{"compound": "Pb7S2Te5", "space_group": "P-1", "system": "Na substituting for Pb (next to 6 Te), 1 in 14", "method": "OFR2", "calculated widest gap in the density of states around EF [eV]": 0.957, "calculated energy of the lowest unoccupied state relative to the highest occupied state [eV]": 0.000}
{"compound": "InGaPAs", "space_group": "P2", "system": "Cd substituting for In (site 1 of 2), 1 in 6", "method": "HSE06 hybrid DFT", "calculated widest gap in the density of states around EF [eV]": 1.066, "calculated energy of the lowest unoccupied state relative to the highest occupied state [eV]": 0.000}
{"compound": "Sr2FeO3F", "space_group": "I4mm", "system": "neutral F vacancy, 28-atom cell", "method": "HSE06 hybrid DFT", "calculated widest gap in the density of states around EF [eV]": 2.201, "calculated energy of the lowest unoccupied state relative to the highest occupied state [eV]": 2.201, "net spin magnetization integrated over the cell [Bohr magnetons]": 1, "maximum atom-resolved spin moment [Bohr magnetons]": 3.987}
{"compound": "orthorhombic MgGeN2", "space_group": "Pna2_1, No. 33", "system": "Mn_Mg defect, 1-in-8 replacement", "method": "HSEsol", "calculated widest gap in the density of states around EF [eV]": 3.380, "calculated energy of the lowest unoccupied state relative to the highest occupied state [eV]": 3.380, "net spin magnetization integrated over the cell [Bohr magnetons]": 5, "maximum atom-resolved spin moment [Bohr magnetons]": 4.186, "measured": "MgGeN2 (Pna21): band gap = 4.28 eV (film, optical transmittance)"}
{"compound": "GaAl3PAs3", "space_group": "P3m1, No. 156", "system": "neutral V_Al defect (next to 4 As), 32 atoms/cell", "method": "SCAN0", "remark": "doubtful: a hybrid seldom loses a moment, so this one has probably kept a false state from its start", "calculated widest gap in the density of states around EF [eV]": 1.612, "calculated energy of the lowest unoccupied state relative to the highest occupied state [eV]": 0.000, "net spin magnetization integrated over the cell [Bohr magnetons]": 0.000, "maximum atom-resolved spin moment [Bohr magnetons]": 0.000}
{"compound": "K2MgC2O6", "space_group": "R-3m, No. 166", "system": "neutral V_Mg defect, 44 atoms/cell", "method": "PBEsol0", "calculated widest gap in the density of states around EF [eV]": 6.024, "calculated energy of the lowest unoccupied state relative to the highest occupied state [eV]": 0.746, "net spin magnetization integrated over the cell [Bohr magnetons]": 2, "maximum atom-resolved spin moment [Bohr magnetons]": 0.092}
{"compound": "TiGeO4", "space_group": "Pmmm, No. 47", "system": "Ga_Ti defect (site 1 of 2), 1-in-8 replacement", "method": "HSE06 hybrid DFT", "calculated widest gap in the density of states around EF [eV]": 2.940, "calculated energy of the lowest unoccupied state relative to the highest occupied state [eV]": 0.000}
{"compound": "ordered GaP0.5As0.5", "space_group": "Pmc2_1, No. 26", "system": "Al_Ga defect (site 4 of 4), with 6.25% aluminum", "method": "DD-RSH-CAM+SOC", "calculated widest gap in the density of states around EF [eV]": 1.916, "calculated energy of the lowest unoccupied state relative to the highest occupied state [eV]": 1.916, "measured": "undoped GaP0.5As0.5 (alloy, F-43m): band gap = 2.05 eV"}
{"compound": "SrLa2ZrO6", "space_group": "R3, No. 146", "system": "neutral V_La defect (site 1 of 2), 70 atoms/cell", "method": "RS-DDH", "remark": "doubtful", "calculated widest gap in the density of states around EF [eV]": 3.202}
{"compound": "TlZnCl3", "space_group": "Cc, No. 9", "method": "HSE06 hybrid DFT", "calculated widest gap in the density of states around EF [eV]": 5.328, "calculated energy of the lowest unoccupied state relative to the highest occupied state [eV]": 5.328}
{"compound": "ilmenite-type ZnGeO3", "space_group": "R-3", "system": "Na substituting for Ge, 1 in 8", "method": "HSE06 hybrid DFT", "remark": "doubtful", "calculated widest gap in the density of states around EF [eV]": 1.981}
{"compound": "LiNbO3-type ZnTiO3", "system": "Cd_Ti defect, 1-in-8 replacement", "method": "GGA-PBEsol", "calculated widest gap in the density of states around EF [eV]": 2.712, "calculated energy of the lowest unoccupied state relative to the highest occupied state [eV]": 0.000, "measured": "undoped ZnTiO3 (R-3): band gap = 3.06 eV"}